Computed values

Q: What does GGA-PBE give for IIn4SSe2 (Cm)?
A: The cell parameter a is 11.96 Å, the b-axis lattice constant is 7.054 Å, the length of lattice vector c is 8.514 Å, the mass density is 4.934 g/cc, the average nearest-neighbor distance is 2.784 Å and the β angle of the conventional unit cell is 133.3 degrees.

Task: estimate the r²SCAN result for GeSiTi2 (C2/m).
Answer: softest optical mode frequency at q = 0 (negative if unstable) 79.55 cm⁻¹

Task: estimate the LDA result for Co2NiPdPt2 (C2/m).
Answer: near-Fermi-level density of states (DOS, window half-width ≈ 0.2 eV) 1.128 states/eV per atom, spin polarization around the Fermi energy -58.86 % and maximum spin magnetic moment on a single atom 1.971 μB

Task: estimate the GGA-PBE result for CoPtRuSi6 (Imm2) ((100) in-plane biaxial strain of +1%).
Answer: volume per atom 14.8 Å³/atom

Task: estimate the GGA-PBEsol result for a 2D sheet of MoSe4Sn.
Answer: average nearest-neighbor distance 2.554 Å, thickness excluding van der Waals radii 3.125 Å, cell parameter a 3.448 Å, b-axis lattice constant 6.810 Å and avg. NN distance at the Mo site (6 neighbors) 2.532 Å

Q: What does GGA-PBEsol give for Al3AsSb2 (P3m1)?
A: The C33 is 121.5 GPa, the C44 is 24.53 GPa, the Poisson's ratio (Hill) is 0.277, the Vickers hardness (empirical model) is 4.611 GPa, the aggregate compressional wave velocity VP is 4.914 km s⁻¹ and the transverse sound velocity vt of the polycrystalline aggregate is 2.731 km s⁻¹.

Task: estimate the GFN1-xTB (tight binding) result for Pb8SeTe7 (C2/m) (uniaxial strain ε = -1.6% along [010]).
Answer: ΔE vs. the undeformed cell 1.217 meV per atom and tension-positive uniaxial stress -0.778 GPa

Task: estimate the GGA-PBEsol result for O3-type NaS2V.
Answer: near-Fermi-level density of states (DOS, window half-width ≈ 0.2 eV) 1.055 states/eV per atom, Fermi velocity averaged over the Fermi surface 0.835 10⁵ m/s, spin polarization around the Fermi energy 99.19 %, maximum spin magnetic moment on a single atom 1.818 μB and relative energy vs. the R3m polymorph -14.53 meV per atom

Q: What does GGA-PBE give for Co12MnV13 (R-3m)?
A: The cell parameter a is 4.680 Å and the length of lattice vector c is 48.69 Å.

Task: estimate the GGA-PBEsol result for simple cubic Se (Pm-3m) (under an applied pressure of 4.5 GPa).
Answer: volume per atom 20.6 Å³/atom
When Se (P21/c) at ambient pressure is measured, the volume is 28.47 Å³/atom (173 K, diffraction).

Task: estimate the SevenNet-0 (machine-learned potential) result for CeGa6Pd (P4/mmm) ((100) in-plane biaxial strain of -3%).
Answer: volume per atom 18.8 Å³/atom

Task: estimate the vdW-DF2 result for hexagonal GaP (biaxially strained by +4.5% in the (11-20) plane, cell otherwise fixed).
Answer: theoretical band-gap energy 0.79 eV
In experiments on GaP (wurtzite, P63mc), the band gap is 2.13 eV (nanostructure, 4 K).

Task: estimate the PBE+D3(BJ) result for AgOSbTe (P3m1) (under an applied pressure of 2 GPa).
Answer: dilatation ΔV/V -4.077 %

Task: estimate the HSEsol result for MnCr2O4 (Fd-3m).
Answer: net spin moment 0.14 Bohr magnetons per atom
Experiment gives it a saturation moment per atom of 0.171 μB (spinel, net moment below Curie temperature, conical spiral structure).

Task: estimate the GGA-PBEsol result for a 2D sheet of SeSnTe.
Answer: average nearest-neighbor distance 2.836 Å, thickness excluding van der Waals radii 3.951 Å, cell parameter a 3.707 Å, b-axis lattice constant 6.752 Å and avg. NN distance at the Sn site (8 neighbors) 3.085 Å

Task: estimate the GGA-PBEsol result for LaNbO4 (P-4m2).
Answer: E_f -2.90 eV atom⁻¹

Q: What does GGA-PBE give for Cd3S2Te (P3m1) (biaxially strained by -3% in the (0001) plane, cell otherwise fixed)?
A: The ΔE vs. the undeformed cell is 18.33 meV per atom and the mean in-plane stress (negative in compression) is -3.500 GPa.

Q: What does r²SCAN give for CrMo2N4W (P-3m1) (remark: doubtful: it includes the strain energy of another functional's geometry)?
A: The E_f is -0.41 eV atom⁻¹.

Task: estimate the r²SCAN result for LaBiAl2O6 (R32) (-1% biaxial strain in the (0001) plane).
Answer: strain along the (0001) plane normal 0.486 %

Task: estimate the PET-OMat-S (machine-learned potential) result for CaF2-type CoSi2 (uniaxial strain ε = +3% along [111]).
Answer: volume per atom 13.0 Å³/atom
In experiments on unstrained CoSi2 (Fm-3m), the volume is 12.87 Å³/atom (diffraction).

Task: estimate the GGA-PBE result for Si4WZr3 (Pm).
Answer: avg. NN distance at the Zr site (7 neighbors) 2.751 Å

Q: What does GGA-PBE give for Cd2Cr7Sn6 (P2/m)?
A: The cell parameter a is 5.655 Å, the b-axis lattice constant is 4.470 Å, the length of lattice vector c is 12.05 Å and the β angle of the conventional unit cell is 98.50 degrees.

Task: estimate the LDA result for GaSb (I-4m2) (-2.25% uniaxial strain along [110]) (remark: doubtful).
Answer: ΔE vs. the undeformed cell 4.772 meV per atom

Task: estimate the r²SCAN result for half-Heusler ScAuSn (F-43m).
Answer: volume per atom 22.6 Å³/atom
When ScAuSn (F-43m) is measured, the volume is 22.04 Å³/atom (diffraction).

Task: estimate the HSE06@PBE result for Mo3Se2Te6W (Pm) ((001) in-plane biaxial strain of +0.5%).
Answer: theoretical band-gap energy 1.11 eV

Q: What does PET-MAD-S 1.6 (machine-learned potential) give for TiHfSe4 (P-3m1) (remark: doubtful: it includes the strain energy of another functional's geometry)?
A: The E_f is -1.40 eV atom⁻¹.

Q: What does r²SCAN give for CHf2N4Ti3 (R3m) ((0001) in-plane biaxial strain of -2%)?
A: The near-Fermi-level density of states (DOS, window half-width ≈ 0.2 eV) is 0.342 states/eV per atom.

Q: What does GFN1-xTB (tight binding) give for B6N5P (Cm) ((001) in-plane biaxial strain of +2.4%) (remark: doubtful)?
A: The effective mass of electrons is 1.98 m0.

Q: What does SevenNet-0 (machine-learned potential) give for Si6Ge5C (Cm) (+3.6% shear strain between [001] and [010])?
A: The ΔE vs. the undeformed cell is 2.318 meV per atom and the τ_shear is 1.059 GPa.

Q: What does r²SCAN give for Na3NbO8 (I-42m) (remark: doubtful: it includes the strain energy of another functional's geometry)?
A: The E_f is -1.50 eV atom⁻¹.

Q: What does GGA-PBEsol give for CoPd (R-3m) ((10-10) in-plane biaxial strain of -0.75%)?
A: The cell parameter a is 2.655 Å, the length of lattice vector c is 12.58 Å, the mass density is 10.80 g/cc, the average nearest-neighbor distance is 2.594 Å, the shortest Co nearest-neighbour distance is 2.594 Å and the longest center-to-vertex distance in the Co coordination polyhedron is 2.655 Å.

Task: estimate the GGA-PBEsol result for AlGaSe3 (R-3).
Answer: E_f -0.61 eV atom⁻¹